Simulation summary

According to AM05, pyrochlore Os2Bi2O7 has a theoretical band gap Eg of 0.00 eV.
According to PBE+D3(BJ), Ga2In2SSe3 (#156) has a theoretical band gap Eg of 0.41 eV.
At the r²SCAN+rVV10 level, ZrC (#187) shows a theoretical band gap Eg of 0.00 eV.
At the HSE06@PBE level, NbTaLiNaO6 (#5) shows a theoretical band gap Eg of 5.83 eV.
At the r²SCAN0 level, In3PAs2 (I-4m2) shows a theoretical band gap Eg of 1.22 eV. Experiment gives In3PAs2 (alloy, F-43m) a band gap of 0.7 eV (0 K, transmission edge and photoluminescence).
According to GW (G0W0@PBE), PbSbAsO6 (#149) has a theoretical band gap Eg of 3.63 eV.
At the GGA-PBE level, InBr (Pm-3m) shows a theoretical band gap Eg of 1.09 eV. In the lab, InBr (Cmcm) shows a band gap of 2.13 eV (single crystal, 2 K, wavelength-modulated absorption).
According to PBE+D4, Ag2NaPS4 (#112) has a theoretical band gap Eg of 1.32 eV.
At the GGA-PBEsol level, Fe2BiAlO6 (#12) (fixed ScBiFe2O6 cell) shows a theoretical band gap Eg of 0.00 eV.
According to rev-vdW-DF2, Mo3Nb3Ti2 (#25) (biaxially strained by +2.4% in the (010) plane, cell otherwise fixed) has a theoretical band gap Eg of 0.00 eV.
According to DFT-LDA, cubic RuSrO3 (at a pressure of 10 GPa) has a theoretical band gap Eg of 0.00 eV. Measurements on RuSrO3 (phase not stated) at ambient pressure find a band gap of 0 eV (metallic, no gap).
According to HSE, InSc5N6 (#10) has a theoretical band gap Eg of 1.55 eV.
At the DFT-LDA level, wurtzite BeS (P63mc) shows a theoretical band gap Eg of 3.41 eV. In experiments on BeS (F-43m), the band gap is 5.5 eV.
At the HSE06@PBE level, HgCd3Te4 (#8) (-1% biaxial strain parallel to (010)) shows a theoretical band gap Eg of 1.03 eV. Experimentally, Cd0.75Hg0.25Te (alloy, F-43m) has an optical gap of 1.15 eV (film, electrodeposited as x = 0.72, annealed at 300 C with Hg loss, optical absorption).
According to DFT-LDA, TiSrO3 (#160) has a theoretical band gap Eg of 2.04 eV. As measured, TiSrO3 (Pm-3m) has a band gap of 3.2 eV (powder, photoelectrochemical photocurrent spectrum).
According to SCAN, Hf2ZrNbO8 (P-4m2) has a theoretical band gap Eg of 0.00 eV.